Calculated properties

Formula & Symmetry & Case & Method & Remark & Result & experiment \\
\hline
AlGaN2 & P3m1 & at 3 GPa & r²SCAN & - & electron effective mass 0.25 m_0 & - \\
tin tungsten oxide (SnW$_2$O$_8$) & P-3m1 & - & N12 & - & calculated minimum direct band gap 4.108 eV & - \\
ScGa2AlN4 & I-4 & - & r²SCAN & - & calculated E$_g$ 3.4 eV & - \\
intermetallic FeCo & R-3m & - & PBEsol & - & magnetization M 1.9 μB/atom & FeCo (Pm-3m): saturation moment per atom 2.4 μB (nearly complete atomic order) \\
C$_{10}$H$_6$O$_6$ & C2/c & at 3 GPa & r²SCAN+D3(BJ) & - & calculated E$_g$ 2.3 eV & - \\
Ga2Al3N3P2 & R3m & - & PBEsol & - & volume per atom 14 A^3/atom & - \\
hafnium chromium titanium nitride (HfCr$_2$TiN$_2$) & Pm & +2.25% shear strain between [100] and [010] & HSE06 & doubtful & calculated E$_g$ 0.0 eV & - \\
intermetallic CrPt$_4$Au$_3$ & I4/mmm & - & PET-OMat-S (machine-learned potential) & - & enthalpy of formation 0.0 eV per atom & - \\
Mo$_3$Se$_3$Te$_5$V & P3m1 & at 6 GPa & HSE06 & - & magnetization M 0.1 μB/atom & - \\
indium gallium telluride (In$_3$GaTe$_4$) & Pmmm & - & revTPSS & doubtful: it includes the strain energy of another functional's geometry & enthalpy of formation -0.3 eV per atom & - \\
VMo3S7Se & P3m1 & on the lattice of TaMo3S7Se & LDA & - & calculated E$_g$ 0.0 eV & - \\
AgAs$_2$Ga$_3$Te$_2$ & P-4m2 & - & r²SCAN & doubtful: the gap is so narrow that the bands may be inverted & hole conductivity effective mass (directional harmonic mean) 0.087 m_0 & - \\
Mg3In2Si3 & Immm & - & r²SCAN & - & average DOS within approximately ±0.2 eV of the Fermi level 0.344 states/eV per atom & - \\
hexagonal BiK$_3$ & P6$_3$/mmc & at 2 GPa & r²SCAN & - & lowest Γ-point phonon frequency excluding acoustic modes (imaginary reported as negative) 32.70 cm-1 & - \\
intermetallic Ru$_6$CoNi$_3$ & P4mm & -3.6% biaxial strain in the (001) plane, other dimensions held & PBEsol & doubtful & largest single-site spin moment (m$_{max}$) 0.567 Bohr magnetons & - \\
LaMnIn5 & P4/mmm & - & PET-OMat-S (machine-learned potential) & without LO-TO splitting & highest Γ-point phonon frequency 188 cm-1 & - \\
MgAu2SiSe4 & I-42m & - & HSE06 & - & enthalpy of formation -0.5 eV per atom & - \\
NiAg2CuIn2 & P3m1 & - & HSE06 & doubtful: it includes the strain energy of another functional's geometry & enthalpy of formation 0.0 eV per atom & - \\
Cr2NiAu & P4/mmm & +2.4% uniaxial strain along [110], other dimensions held & HSE06 & doubtful & strain energy per atom 3.386 meV atom⁻¹; tension-positive uniaxial stress 2.982 GPa & - \\
intermetallic Co$_2$NiCuAl$_4$ & Pmm2 & - & PBEsol+SOC & - & calculated E$_g$ 0.0 eV & - \\
ZrCoSi & Pnma & +3% biaxial strain in the (100) plane, other dimensions held & HISS & - & average DOS within approximately ±0.4 eV of the Fermi level 0.429 states/eV per atom; strain energy per atom 34.11 meV atom⁻¹; mean biaxial stress (tension positive) 11.83 GPa & - \\
lead beryllium sulfide (Pb$_3$Be$_2$S$_5$) & I4/mmm & - & PBEsol & - & calculated E$_g$ 0.5 eV & - \\
intermetallic Pt$_3$CuAl$_2$ & P3m1 & on the lattice of Ni3CuAl2 & PBEsol & - & B$_0$ 465 GPa & - \\
BiI & F-43m & - & rev-vdW-DF2 & - & volume per atom 52 A^3/atom & BiI (C2/m): volume 39.31 Å³/atom (diffraction) \\
CoLiC4O4 & P-43m & under 6 GPa pressure & HSE06 & - & calculated E$_g$ 5.6 eV & - \\
intermetallic Ta$_4$Nb$_7$ & P-1 & at 3 GPa & r²SCAN & - & average DOS within approximately ±0.4 eV of the Fermi level 1.339 states/eV per atom & - \\
AlTiO3 & No. 62 & - & r²SCAN & - & power reflection coefficient at 589 nm 10.04 %; index of refraction at 589 nm 1.922; Im(ñ) at 589 nm 0.086; index of refraction at 193 nm 2.452; Im(ñ) at 193 nm 1.169 & - \\
La2CuO4 & Cmce & +2.25% shear strain between [001] and [100] & PBEsol & - & average DOS within approximately ±0.4 eV of the Fermi level 0.157 states/eV per atom; strain energy per atom 1.979 meV atom⁻¹; σ$_{shear}$ 2.097 GPa & - \\
Y3GaO & Pm-3m & - & PBEsol & - & Poisson's ratio ν$_H$ in the Hill approximation 0.255; polycrystalline P-wave velocity 5.325 km s⁻¹; polycrystalline transverse sound velocity 3.052 km s⁻¹; Debye temperature from elastic wave velocities 371.9 K & - \\
STeTi & P3m1 & +1.2% biaxial strain in the (0001) plane & TASK & - & calculated E$_g$ 0.0 eV & - \\
Co6PtGe4 & P3m1 & +3% biaxial strain in the (0001) plane & PBEsol+SOC & - & magnetization M 0.3 μB/atom & - \\
intermetallic Pt$_2$Al & Pnma & +1.5% biaxial strain in the (100) plane, other dimensions held & r²SCAN-L & - & average DOS within approximately ±0.4 eV of the Fermi level 0.370 states/eV per atom & - \\